DFT results

Calculations on TaNbW2 (space group P2/m) (+1% biaxial strain in the (001) plane) with PBEsol yield a volume of 16.6 Å³/atom.
Calculations on FeCo3 (space group Pmm2) (+0.5% equibiaxial strain in (001)) with rev-vdW-DF2 yield a volume of 10.8 Å³/atom.
Calculations on Li2MnV3O8 (space group R3m) (under an applied pressure of 8 GPa) with PW91 yield a largest spin moment on one atom of 4.167 μB.
Calculations on NbSnS2Se2 (space group P3m1) with r²SCAN (remark: doubtful: it includes the strain energy of another functional's geometry) yield a formation energy of -0.56 eV/atom.
Calculations on GaP (space group P63mc) (in the GaAs lattice) with r²SCAN yield a computed band gap of 1.40 eV. Measurements on GaP (wurtzite, P63mc) find a band gap of 2.13 eV (nanostructure, 4 K).
With LDA, we obtain for ordered Sn0.75Ge0.25O (space group Cm) (under an applied pressure of 2 GPa) a volume of 15.3 Å³/atom.
With PBE, we obtain for ScPb2BiO6 (space group Imm2) a mean electron effective mass of 0.66 m_e.
Calculations on Fe4Ni (space group Fmmm) (+2% biaxial strain in the (001) plane) with PBEsol yield a net magnetic moment of 1.96 μB/atom. When unstrained Fe0.8Ni0.2 (alloy) is measured, the saturation moment per atom is 2.22 μB.
Calculations on SnNbTe4 (space group P-6m2) (under an applied pressure of 4 GPa) with rev-vdW-DF2 yield a lattice constant a of 3.592 Å, a lattice constant c of 14.17 Å, a density of 7.572 g/cm³, a mean distance to the nearest neighbour of 2.914 Å and a mean distance from the Sn site to its 6 nearest neighbours of 3.046 Å.
With LDA, we obtain for TaPbSe2 (space group P-6m2) (uniaxially strained by -1% along [11-20]) a mean transverse strain of 0.216 %.
With rigid-ion Morse (force field), we obtain for BaSrZr2O6 (space group Fmm2) (remark: doubtful: the cells may differ in a second way, such as a distortion that only some of them made, so their differences needn't come from the stated change) a volume of 14.5 Å³/atom.
Calculations on Ba2HfCrO6 (space group P4/mmm) with SevenNet-l3i5 (machine-learned potential) (remark: without LO-TO splitting) yield a highest zone-center phonon frequency of 525 cm-1.
With HSE06@PBE, we obtain for S (space group R-3) a computed band gap of 2.91 eV. Measurements on S (Fddd) find a band gap of 2.5 eV.
With PBE+D3(BJ), we obtain for In3Ga3Se5Te (space group Cm) a formation energy of -0.47 eV/atom.
Calculations on AlAsS2Se2 (space group P-4) (-1% uniaxial strain along [110]) with PBE+D3(BJ) (remark: doubtful: the differences between the cells may be largely numerical noise or rounding) yield a mean electron effective mass of 0.74 m_e.
Calculations on ordered AlSb0.75P0.25 (space group P-43m) with WC yield a volume of 27.2 Å³/atom.
Calculations on a sheet of MoReS4 (-2.4% biaxial strain in its plane) with MACE-MPA-0 (machine-learned potential) yield an energy relative to the unstrained cell of 22.65 meV/atom and a mean in-plane stress, positive in tension of -5.168 N/m.
With PBEsol, we obtain for SnPbSi2O8 (space group Pmmm) a hole mass (harmonic mean over directions) of 1.450 m_e.
With r²SCAN, we obtain for PbMn3Cr4O12 (space group Im-3) a net magnetic moment of 1.15 μB/atom.
Calculations on spinel CdCr2S4 (space group Fd-3m) with revTPSS yield a computed band gap of 0.77 eV. As measured, it has an optical gap of 1.6 eV (spinel, 298 K).
With PBE+D3(BJ), we obtain for MoSSe (space group Cm) (-2.4% equibiaxial strain in (100)) a hole mass (harmonic mean over directions) of 1.003 m_e, an energy relative to the unstrained cell of 17.93 meV/atom and a mean in-plane stress, positive in tension of -6.538 GPa.
Calculations on AgCu2Sn (space group P-6m2) with PBEsol yield a density of states within about 0.2 eV of the Fermi level of 0.409 states/eV per atom and a mean Fermi velocity of 9.547 10⁵ m/s.
Calculations on TiSi3C4 (space group P3m1) with GFN1-xTB (tight binding) yield a lowest optical phonon at the zone centre (negative if imaginary) of 107.9 cm⁻¹.
With PBEsol, we obtain for Au4InSn (space group R3) a formation energy of -0.10 eV/atom.
With PBEsol, we obtain for pyrite TiO2 a density of 4.654 g/cm³, a mean distance to the nearest neighbour of 1.980 Å, a lattice constant a of 4.849 Å and a mean distance from the Ti site to its 6 nearest neighbours of 1.980 Å. In the lab, TiO2 (rutile, P42/mnm) shows a density of 4260 kg/m³ (298 K).
With LDA, we obtain for PbFCl (space group F-43m) (in the BaFCl lattice) a mean distance to the nearest neighbour of 2.918 Å and a mean distance from the Pb site to its 8 nearest neighbours of 2.918 Å.
Calculations on ordered Hf0.5Zr0.5O2 (space group Pc) (-3% equibiaxial strain in (001)) with BLYP (remark: doubtful) yield a mean electron effective mass of 1.18 m_e.
Calculations on protoenstatite (MgSiO3) with LDA yield a formation energy of -3.19 eV/atom. In experiments on MgSiO3 (Pbcn), the formation enthalpy is -1544 kJ/mol, or -3.2011 eV/atom (Pbcn, 298 K).
Calculations on WReS3Se (space group P3m1) with vdW-DF-C09 yield a net magnetic moment of 0.06 μB/atom.
With r²SCAN, we obtain for LiRhIn2 (space group Fm-3m) a density of 8.348 g/cm³, a mean distance to the nearest neighbour of 2.799 Å, a lattice constant a of 6.464 Å and a mean distance from the In site to its 8 nearest neighbours of 2.799 Å.
Calculations on Mo2CoNiP2 (space group P-62m) (+1% biaxial strain in the (0001) plane, other dimensions held) with MACE-MPA-0 (machine-learned potential) yield an energy relative to the unstrained cell of 4.667 meV/atom and a mean in-plane stress, positive in tension of 6.024 GPa.
With r²SCAN, we obtain for Pd2Si (space group Pnnm) (under an applied pressure of 10 GPa) a lattice constant a of 4.196 Å, a lattice constant b of 7.247 Å, a lattice constant c of 2.774 Å, a density of 9.486 g/cm³, a mean distance to the nearest neighbour of 2.416 Å and a shortest distance from Si to its first shell of neighbours of 2.416 Å. Measurements on Pd2Si (P-62m) at ambient pressure find a density of 9.59 g/cm³.